DFT results

* MoW2Al3O12 (C2/m, monoclinic): PBEsol (remark: doubtful: the cells may differ in a second way, such as a distortion that only some of them made, so their differences needn't come from the stated change) average DOS within approximately ±0.4 eV of the Fermi level 0.188 states/eV per atom
* Zr2TiS6, neutral vacancy on the sulfur sublattice (next to 1 Ti and 2 Zr) in a sheet, calculated in a cell of 27 atoms: HISS (remark: doubtful) calculated largest energy gap near the Fermi level 1.235 eV, calculated occupied-unoccupied gap 1.235 eV
* AmSb (R-3m, rhombohedral), cadmium atom occupying an antimony lattice site, 1 of 14 replaced: MS-PBEl (remark: doubtful: it includes the strain energy of another functional's geometry) ΔE_sub 2.00 eV
* CoAsS (Pmn2_1, orthorhombic): PBEsol volume 14.3 Å³/atom; vs experiment: CoAsS (Pca21): volume = 14.49 Å³/atom (diffraction)
* InCrS3 (Cmc21), sheet, 1 layer: rVV10 maximum site-projected spin moment 2.826 μB
* Cd5S2Se3 (I-4m2, tetragonal), neutral vacancy on the cadmium sublattice (next to 4 Se), calculated in a cell of 30 atoms: TASK calculated largest energy gap near the Fermi level 2.235 eV, calculated occupied-unoccupied gap 0.000 eV
* AlB2As3 (P3m1, trigonal): SCAN0 calculated largest energy gap near the Fermi level 1.802 eV, calculated occupied-unoccupied gap 1.802 eV
* TaFeGe (P-62m, hexagonal), (10-10)-oriented surface, 10.7-Å-thick slab: PBEsol average distance from each atom to its closest neighbor 2.446 angstrom, distance between the top and bottom atomic planes of the slab 9.623 angstrom, shortest interatomic distance 2.309 angstrom